First-principles data

Mn2CoGa (F-43m), +0.8% biaxial strain in the (111) plane / DFT-r2SCAN (remark: without LO-TO splitting) / highest Γ-point phonon frequency 285 cm-1
TaPd5 (C2/m) / DFT-r2SCAN (remark: without LO-TO splitting) / highest Γ-point phonon frequency 211 cm-1
Hf2ZrTi3N6 (C2/m), at 6 GPa / PET-OMat-S (machine-learned potential) (remark: without LO-TO splitting) / highest Γ-point phonon frequency 568 cm-1
Sc2ZrAgCu2Al3 (Amm2) / DFT-PBEsol (remark: without LO-TO splitting) / highest Γ-point phonon frequency 325 cm-1
Mg2Sc6N (Fm-3m) / MACE-MPA-0 (machine-learned potential) (remark: without LO-TO splitting) / highest Γ-point phonon frequency 391 cm-1
CsZnI3 (Cmc21) / DFT-r2SCAN (remark: without LO-TO splitting) / highest Γ-point phonon frequency 195 cm-1
In4AlGaP2As4 (Cm), -1.5% biaxial strain in the (001) plane / DFT-r2SCAN (remark: without LO-TO splitting) / highest Γ-point phonon frequency 367 cm-1
Sr2Ca2Bi2S (I4/mmm), -4.5% uniaxial strain along [001], other dimensions held / DFT-HSE06 (remark: without LO-TO splitting) / highest Γ-point phonon frequency 390 cm-1
PdAg3N (Pm-3m) / SevenNet-l3i5 (machine-learned potential) (remark: without LO-TO splitting) / highest Γ-point phonon frequency 597 cm-1
ordered In0.5Ga0.5P (R3m) / PET-OMat-S (machine-learned potential) (remark: without LO-TO splitting) / highest Γ-point phonon frequency 353 cm-1; vs observed: In0.5Ga0.5P (alloy, F-43m): highest zone-centre phonon = 372 cm⁻¹ (infrared transmission)
Nb2Ga (I4/mmm) / DFT-PBEsol (remark: without LO-TO splitting) / highest Γ-point phonon frequency 212 cm-1
Li2ZnBr4 (P-42m) / DFT-r2SCAN (remark: without LO-TO splitting) / highest Γ-point phonon frequency 333 cm-1
In4As3Sb (R3m) / DFT (LDA) (remark: without LO-TO splitting) / highest Γ-point phonon frequency 220 cm-1
GaO (Immm), at 8 GPa / DFT-PBEsol (remark: without LO-TO splitting) / highest Γ-point phonon frequency 606 cm-1
LaNi2Si (R-3m) / DFT-HSE06 (remark: without LO-TO splitting) / highest Γ-point phonon frequency 355 cm-1
AuAlS2 (I-42d) / WC (remark: without LO-TO splitting) / highest Γ-point phonon frequency 439 cm-1
MgPbGeO4 (Pmc21), on the lattice of CdPbGeO4 / DFT-r2SCAN (remark: without LO-TO splitting) / highest Γ-point phonon frequency 560 cm-1
WSTe (P-6m2) / r2SCAN+D3(BJ) (remark: without LO-TO splitting) / highest Γ-point phonon frequency 410 cm-1
AgAlGeSe4 (I-4) / DFT-PBEsol (remark: without LO-TO splitting) / highest Γ-point phonon frequency 355 cm-1
LaYMn2Co2P4 (C222) / DFT-PBEsol (remark: without LO-TO splitting) / highest Γ-point phonon frequency 432 cm-1
MgLa2SiO6 (I4/m), -2.4% biaxial strain in the (001) plane / DFT-r2SCAN (remark: without LO-TO splitting) / highest Γ-point phonon frequency 809 cm-1
NbNi2 (Fd-3m) / HSEsol (remark: without LO-TO splitting) / highest Γ-point phonon frequency 398 cm-1
MgHg3RhNi (C2/m), at 8 GPa / MACE-MPA-0 (machine-learned potential) (remark: without LO-TO splitting) / highest Γ-point phonon frequency 326 cm-1
Ga5P2As2Sb (Imm2) / DFT-r2SCAN (remark: without LO-TO splitting) / highest Γ-point phonon frequency 354 cm-1